Simulation summary

Ir [Fm-3m], As on Ir's site by r2SCAN + defect scattering theory (remark: spin-orbit coupling would change it) -> Δρ0/c in the dilute limit 4.78 μΩ cm per at.%
clean Si0.75Ge0.25(001)-2×1, band of the Si-H stretch of SiH bonded to Ge and two Si (one mode per cell) at the reacting site after the step GeH4(g) → GeH3* + H* (at the two atoms of one dimer (bare Si and bare Si)), 2.4 nm² cell by r2SCAN+rVV10 (remark: the product may have lower forms) -> harmonic vibrational frequency 2158 cm^-1, fundamental frequency in the Morse oscillator model 2077 cm^-1, ν̃_harm with H replaced by ²H 1552 cm^-1
bare Ru(0001), reaction HfCl4 → HfCl3* + Cl* at a full inhibitor layer of butanoic acid (bound by nPrCOOH → C4H7O2* + ½ H2; 6.3 per nm²), 1.57 nm² cell by optB88-vdW//r2SCAN+rVV10 (remark: not checked against measurements; from a constrained structure, not a true saddle; the inhibitors move aside, over an unknown barrier) -> apparent barrier (transition state vs. separated reactants) 2.88 eV, energy barrier with respect to the adsorbed state 3.33 eV, transition-state energy difference between the inhibited and uninhibited surfaces (inhibited − uninhibited, each at its best site) 5.12 eV
sapphire (Al₂O₃), Taᵢ defect, q = +3 by r2SCAN -> net Bader charge of one aluminum atom located 1.3 Å from the centre of the defect 2.48 e, ⟨q_Bader⟩ over 3 O atoms at 1.7 Å from the defect centre -1.64 e, ⟨q_Bader⟩ over 3 O atoms at 2.5 Å from the defect centre -1.43 e, ⟨q_Bader⟩ over 3 O atoms at 2.9 Å from the defect centre -1.69 e, ⟨q_Bader⟩ over 3 Al atoms at 3.1 Å from the defect centre 2.51 e, net Bader charge of one aluminum atom located 3.6 Å from the centre of the defect 2.50 e
isolated slab with 8 metal-atom layers built from bulk P21/c ZrO₂ in the (110) orientation, NH groups replacing surface oxygen one for one, 1 per 39 Å² on each face by r2SCAN+rVV10 (remark: not checked against measurements; sensitive to the arrangement of H; the k-mesh can miss a band edge) -> EA (bulk band edge, mean of both faces) 1.68 eV
clean (0001) surface of Co, reaction MoO2Cl* → MoO2* + Cl* (further dissociation; following MoO2Cl2 → MoO2Cl* + Cl*; the grafted Mo is bonded to four Co of the surface), 0.84 nm² simulation cell by rev-vdW-DF2//r2SCAN+rVV10 (remark: not checked against measurements) -> activation energy barrier (Ea) 0.69 eV, reverse activation energy 0.06 eV
clean ZrN(100) surface with an adsorbed Ag_6 cluster, no chemical reaction with the support by r2SCAN+rVV10 (remark: this method missed its lab check; a larger cell may hold a lower, longer shape) -> energy of the heaped or upright form less the flat-lying form 0.44 eV
HN(CH₃)₂ adsorbed on the Co/Si-terminated CoSi(100) surface by r2SCAN+rVV10//rev-vdW-DF2 (remark: the same calculation in rev-vdW-DF2 missed its lab check; the slab's lower magnetic state isn't used) -> Ead (negative = bound) -1.64 eV, ΔE_form with CH₄, NH₃ and H₂ gases as the energy reference 0.47 eV
N₂H₄ adsorbed on the Hf/N-terminated HfN(100) surface by detailed balance with unit sticking on r2SCAN+rVV10//rev-vdW-DF2 (remark: the same calculation in rev-vdW-DF2 missed its lab check on binding energies; the program warned about an electronic state) -> log10 of the thermal desorption rate constant k_des in s⁻¹ at 200 °C 0.9, log10 of the thermal desorption rate constant k_des in s⁻¹ at 300 °C 3.7, log10 of the thermal desorption rate constant k_des in s⁻¹ at 400 °C 5.6
bare wurtzite ZnO(10-10), ordered monolayer of the phosphonic acid C8H19O3P (R-PO(OH)2 → RPO3H* + H*, R = octyl, H* on a surface anion), areal density 3.98 nm⁻², 2-molecule supercell by r2SCAN+rVV10 on rev-vdW-DF2 geometries (remark: not checked against measurements; a proton has passed between the heads, so the equation gives their average form) -> ΔE_rxn per molecule (vs uncoated surface + gas, negative if favourable) -3.71 eV
amorphous indium zinc oxide with an atomic In:Zn ratio of 1:1, O atom (bonded to 1 In and 3 Zn; 2.89 Å from the defect) at an O vacancy (charge +2; the missing O was bonded to 1 In and 3 Zn; nearest metals Zn at 2.3 Å, Zn at 2.3 Å, Zn at 2.5 Å, In at 2.5 Å and Zn at 3.0 Å) by HSE06 on r2SCAN geometries (remark: such values missed their lab check; a learned potential made the glass) -> electric quadrupole coupling constant C_Q of the O-17 nucleus 2.31 MHz
amorphous In-Ga-Zn oxide (In:Ga:Zn = 1:2:1), O atom (bonded to 1 In, 1 Ga and 1 Zn at 1.84 to 2.14 Å), defect-free, quenched sample 2 by LAK on r2SCAN geometries (remark: such values missed their lab check; a learned potential made the glass) -> electric quadrupole coupling constant C_Q of the O-17 nucleus 4.54 MHz
HCl on am-HfO₂ with a surface OH concentration of 6.7×10¹⁴ cm⁻², 0.84 intact molecules per nm² by ωB97M-V//r2SCAN+rVV10 (remark: not checked against measurements; one small patch, and a learned potential made the glass; at best metastable, as a reacted form is lower in r2SCAN+rVV10) -> energy of adsorption, negative when adsorption is favorable -0.43 eV
gaseous GaBr2I⁺, doublet, cation of: dibromoiodogallium by ωB97X-D3(BJ) -> min. Ga-Br distance (centre to ligand) 2.186 angstrom, longest Ga–Br distance from the central atom to a ligand 2.267 angstrom, d(Ga–I) 2.516 angstrom, Br–Ga–Br valence angle 142 degrees, smallest Br–Ga–I bond angle 83 degrees, largest ∠Br–Ga–I 135 degrees
ZnTe [No. 216], glide on (111) with slip vector 1/2[11̄0], shuffle plane, 2% in-plane biaxial compression by PBEsol on r2SCAN geometries (remark: not checked against measurements) -> unstable stacking-fault energy, also relaxed sideways 599 mJ/m²
Mo(110)-(2×1)-O (θ = 1/2, 3-fold hollow sites), Cl atom (bonded to Hf; one of 2 alike) of intact adsorbed HfCl4, adsorption density 0.89 nm⁻² by RPBE ΔSCF on r2SCAN+rVV10 geometries (remark: its lab check passed, but had no case like this; at best metastable, as a reacted form is lower) -> Cl 2p3/2 XPS peak position on a Fermi-referenced binding-energy scale calibrated with one measured line 198.65 eV
MoSi2-type PdTi₂ by RPBE -> cell parameter a 3.142 angstrom, c 10.106 angstrom; vs experiment: a = 3.09, c = 10.054 Å (diffraction)
amorphous indium zinc oxide with an atomic In:Zn ratio of 1:3, O atom (bonded to 1 In and 4 Zn; 2.95 Å from the defect) at an O vacancy holding one H (charge +1; as H on metal; the missing O was bonded to 1 In and 3 Zn; nearest metals Zn at 2.0 Å, Zn at 2.0 Å, In at 2.4 Å, Zn at 2.4 Å and Zn at 3.2 Å) by LAK on r2SCAN geometries (remark: such values missed their lab check; a learned potential made the glass) -> electric quadrupole coupling constant C_Q of the O-17 nucleus 1.55 MHz
SiO₂ on (001) silicon (model 3), O atom (bonded to 2 Si at 1.61 Å with an angle of 144°; 5.7 Å into the amorphous SiO2 from the interface) in a stack by PBEsol ΔSCF on HSE06 geometries (remark: atoms' shifts narrowly missed their lab check; one small model of the interface) -> O 1s core-level shift with respect to the mean binding energy in the a-SiO₂ interior -0.01 eV, initial-state (IS) term of the O 1s core-level shift (CLS) with the mean line inside the amorphous SiO₂ taken as zero -0.06 eV, final-state screening component of the O 1s XPS shift from the mean line in the bulk-like region of the amorphous SiO₂ 0.05 eV
gaseous MoCl4(OtBu), name: (tert-butoxo)tetrachloromolybdenum by ωB97M-V//ωB97X-D3(BJ) (remark: not checked against measurements) -> adiabatic ionisation energy to the rearranged cation 8.23 eV, adiabatic EA 3.58 eV, vertical detachment energy (VDE) of the anion 4.02 eV
CaF2(111), ligand transfer F* + Al(CH3)3 → CH3* + AlF(CH3)2, which hands CH3 to a top Ca atom (originally bonded to 7 F), 1.52 nm² cell by rev-vdW-DF2//r2SCAN+rVV10 (remark: r2SCAN+rVV10 missed its lab check on barriers; no saddle was found; the barrier may be largely the molecule's release from another site; the ligand ends on another atom) -> reaction barrier with respect to the adsorbed reactant 2.32 eV
SiCl₄ adsorbed on GaN(101̄0) with one OH on each top Ga and one H on each top N, coverage 1.01 per nm², reacted: split into SiOHCl3 (with OH from the surface, unbound) and Cl (on Ga), 1 Si-Cl bond opened by ωB97M-V//r2SCAN+rVV10 (remark: not checked against measurements; other products may be lower) -> E_ads for reactive adsorption from the gas phase (negative if exothermic) -1.70 eV
substitutional Ag at a top-layer Si site of the Si-terminated NiSi₂(111) surface by rev-vdW-DF2 -> z(Ag) − z(top atoms of clean surface) 0.40 angstrom, displacement Δr of Ag from its nominal lattice site 0.40 angstrom, minimum Ag–Ni interatomic distance 2.58 angstrom, minimum Ag–Si interatomic distance 2.83 angstrom, Bader charge of the silver atom 0.00 e, largest atomic displacement in the host lattice 0.10 angstrom
Co(CH₃NC(CH₂)NCH₃) adsorbed at the (111) face of CoSi₂ with Si termination by rev-vdW-DF2 -> q_Bader(ads) -1.39 e, work function change upon adsorption at one adsorbate per 1.12 nm² -0.94 eV, highest harmonic wavenumber of the adsorbate 3168 cm^-1
erbium-doped HfO₂, monoclinic P21/c polymorph, 6.25% cation-site substitution, 1.56% of O sites vacant as compensation, in-plane cell vectors of the polar phase's (001) plane scaled by +2% biaxial strain, own orientation of lowest energy, one special quasi-random Hf₃₀Er₂O₆₃ cell by r2SCAN+rVV10 (remark: not checked against measurements) -> εr^S (static, mean) 17.0, static permittivity normal to the film at fixed strain, with its long axis in the film's plane and its twofold axis in the film's plane 19.0, average high-frequency dielectric constant ε∞ 4.49, smallest principal static relative permittivity, strain-clamped 14.6, middle eigenvalue of the static dielectric tensor at fixed strain 17.2, largest principal static dielectric constant at fixed strain 19.1
InGaZnO₄ (amorphous, quench rate = 270 K/ps), O atom (bonded to 2 In and 1 Ga at 1.92 to 2.19 Å), non-defective cell, melt-quench realization 1 by r2SCAN with semicore states (remark: such values missed their lab check; a learned potential made the glass) -> electric quadrupole coupling constant C_Q of the O-17 nucleus 2.71 MHz
HfCp(NMe2)3 adsorbed on bare α-quartz SiO2(0001), closed by siloxane bridges, 0.70 intact molecules per nm² by r2SCAN+rVV10 -> surface distortion energy 0.01 eV, adsorbate preparation energy 0.07 eV, adsorbate-slab interaction energy, excluding deformation energies -0.71 eV, Ec^nl contribution to E_ads -0.55 eV
interstitial B at the coincidence interface of C54 TiSi2(001) with bcc Ta(110), one impurity atom per 1.18 nm², supercell of 6:15 surface unit cells, 10.7° in-plane rotation, 1.6% and 0.2% strain applied to tantalum, indexed with a < b < c by PBEsol (remark: not checked against measurements; an idealized interface, with no sites tried inside the Ta) -> minimum segregation energy over all sites, referenced to an interstitial site in bulk TiSi₂ (negative = attractive) -1.13 eV
diamond cubic Si, Na_Si defect, under the most favourable growth conditions for the dopant, Δμ_Na = -0.14 eV and Δμ_Si = 0 eV relative to the elemental phases by r2SCAN with HSE06 band edges (remark: not checked against measurements) -> charge-state +1 formation energy (EF at the VB maximum) 3.59 eV, charge-state 0 formation energy (EF at the VB maximum) 4.08 eV, charge-state -1 formation energy (EF at the VB maximum) 5.02 eV, charge-state -2 formation energy (EF at the VB maximum) 6.17 eV, energy of defect formation with the Fermi level at the gap centre 4.08 eV
gas-phase reaction MoOF3 + SiH4 → Mo(O)HF2 + SiH3F by r2SCAN-D4//PBE0-D3(BJ) (remark: not checked against measurements) -> enthalpy of activation at 298 K (one step, relative to separated reactants) 13.0 kJ/mol
single Ru adatom at a close-packed step of Cu(100) by transition-state theory on RPBE with r2SCAN+rVV10's prefactor (remark: the same calculation in r2SCAN+rVV10 missed its lab check on barriers; the adatom is metastable, as it's lower once it enters or rearranges the surface) -> intralayer hop rate per path on the terrace, 25 °C 0.23 s⁻¹, intralayer hop rate per path on the terrace, 100 °C 110 s⁻¹, intralayer hop rate per path on the terrace, 250 °C 110000 s⁻¹, intralayer hop rate per path on the terrace, 400 °C 5.3e+06 s⁻¹
gaseous LuI3⁺, doublet, cation of: lutetium triiodide by ωB97X-D3(BJ) -> zero-point vibrational energy 0.047 eV